Simulation summary

crystal, symmetry, system, theory, remark, result, measured
MoNbS4, Pmma, under an applied pressure of 2 GPa, PBE+D3(BJ), doubtful, average DOS within approximately ±0.4 eV of the Fermi level 0.449 states/eV per atom, -
Ge8Si7C, Cm, under an applied pressure of 4 GPa, GGA-PBEsol, -, average DOS within approximately ±0.4 eV of the Fermi level 0.082 states/eV per atom, -
α-VNaO3, C2/c, "(001) biaxial strain, ε = -1%", PET-MAD-S 1.6 (machine-learned potential), -, volume 14 Å^3/atom, unstrained VNaO3 (Cc): volume 13.74 Å³/atom (diffraction)
GeP, -, nanosheet, WC, -, VBM depth below vacuum 5.6 eV, -
Cd4Zn2Se3Te3, P3m1, -, GGA-PBEsol, -, density 5.705 g/cm³; avg. NN distance rNN 2.608 Å; unit-cell edge length a 4.335 Å; c 21.46 Å; Zn-site bond length averaged over the 4 nearest neighbours 2.594 Å, -
Ti2SiTe6, C2/m, -, PBE+D3(BJ), -, "unit-cell edge length a 20.14 Å; length of lattice vector b 3.627 Å; c 6.311 Å; density 6.410 g/cm³; avg. NN distance rNN 2.721 Å; ∠(a, c) of the conventional cell 91.86 degrees", -
ordered Si0.5Ge0.5, P1, under an applied pressure of 5 GPa, GFN1-xTB (tight binding), -, volume 20 Å^3/atom, -
BiRuO3, Pm-3m, -, LAK, -, average DOS within approximately ±0.2 eV of the Fermi level 0.570 states/eV per atom; spin polarisation near the Fermi level -81.59 %; largest single-site spin moment (m_max) 0.865 μ_B, -
ZnCd4SeS4, Cm, -1.2% uniaxial deformation along [010], Stillinger-Weber (force field), -, volume 24 Å^3/atom, -
c-BAs, -, -, GFN1-xTB (tight binding), -, G_Hill 128.7 GPa; Young's modulus (Voigt–Reuss–Hill average) 303.6 GPa; elastic stiffness coefficient c11 289.4 GPa; elastic stiffness coefficient c12 92.40 GPa; elastic stiffness coefficient c44 153.9 GPa, "shear modulus 128 GPa (cubic), Young's modulus 388 GPa (cubic, single crystal), C11 291 GPa (single crystal, 295 K, picosecond interferometry), C12 76 GPa (single crystal, 295 K, picosecond interferometry), C44 149 GPa (zinc blende, single crystal, 300 K, picosecond ultrasonics with literature bulk modulus)"
AlGaIn2Sb4, P3m1, "+2.4% (0001) biaxial strain, out-of-plane dimension fixed", PET-MAD-S 1.6 (machine-learned potential), -, elastic strain energy 12.49 meV/atom; mean in-plane stress σ∥ (positive = tensile) 2.475 GPa, -
A-type Lu2O3, P-3m1, "(0001) biaxial strain, ε = +0.75%", GGA-PBEsol, -, lowest ω_opt(Γ) (< 0 if imaginary) 101.1 cm-1, -
ordered Mg0.4Zn0.6O, Imm2, -1.5% uniaxial deformation along [100], GGA-PBEsol, doubtful, directionally averaged hole effective mass (harmonic mean) 0.769 m0, -
ZnGeHf2P4, I-4, -, PET-MAD-S 1.6 (machine-learned potential), without LO-TO splitting, highest phonon wavenumber at q = 0 (without LO–TO splitting) 362 cm-1, -
In3GaSe4, I-42m, -, DFT-LDA, -, volume 25 Å^3/atom, -
SnInTa2S4, P-6m2, +0.75% uniaxial deformation along [0001], PET-OMat-S (machine-learned potential), -, volume 22 Å^3/atom, -
MoVN2, Pmm2, -, r2SCAN meta-GGA, -, E_f -0.9 eV per atom, -
V3TiO8, Cmmm, -, rev-vdW-DF2+U, -, average DOS within approximately ±0.4 eV of the Fermi level 0.437 states/eV per atom; spin polarisation near the Fermi level 100 %; largest single-site spin moment (m_max) 1.200 μ_B, -
Sr2TiSnO6, Fm-3m, -, GGA-PBE, -, volume 13 Å^3/atom, -
Cr2Ba3TeO9, P63mc, -, r2SCAN meta-GGA, -, net magnetic moment μ 0.0 μB/atom, -
ZnCNi3, Pm-3m, +2% biaxial strain in the (001) plane, GGA-PBE, -, volume 11 Å^3/atom, -
Zn4CoEu, Pmma, -, PBE+U, -, largest single-site spin moment (m_max) 6.730 μ_B, -
CuAsTe2, R-3m, -, WC, -, theoretical bandgap energy 0.0 eV, -
CuInO, Aem2, -1% uniaxial deformation along [100], revPBE, -, volume 18 Å^3/atom, -
Cd2ZnCl6, P-3m1, "+4.5% uniaxial strain along [11-20], other dimensions held", PBE+D4, -, average electron effective mass 0.38 m0, -
SbVBr8, P2, -, PBE+D3(BJ), -, E_f -0.9 eV per atom, -
3C-GeC, -, "(001) biaxial strain, ε = -1%", GGA-PBEsol, -, lowest ω_opt(Γ) (< 0 if imaginary) 669.3 cm-1; ⟨ε∞⟩ 7.872; orientationally averaged refractive index in the long-wavelength limit 2.806; birefringence (ne − no) 0.027, -
As8Te9, R-3m, -, GGA-PBE, -, average DOS within approximately ±0.4 eV of the Fermi level 0.179 states/eV per atom, -
1T-SnSSe, -, -, PBE+D3, -, volume 25 Å^3/atom, -
Ru3NbO8, Cmmm, -1.5% uniaxial deformation along [100], DFT-LDA, -, average DOS within approximately ±0.4 eV of the Fermi level 0.570 states/eV per atom, -
zinc blende GaAs, F-43m, -, GW (G0W0@PBE), -, theoretical smallest direct gap 0.992 eV, band gap 1.4 eV (300 K)
MgGeNP, P3m1, "uniaxially strained by +2% along [11-20], zero transverse strain", GGA-PBEsol, -, lowest ω_opt(Γ) (< 0 if imaginary) 136.0 cm-1; ⟨ε∞⟩ 8.096; orientationally averaged refractive index in the long-wavelength limit 2.845, -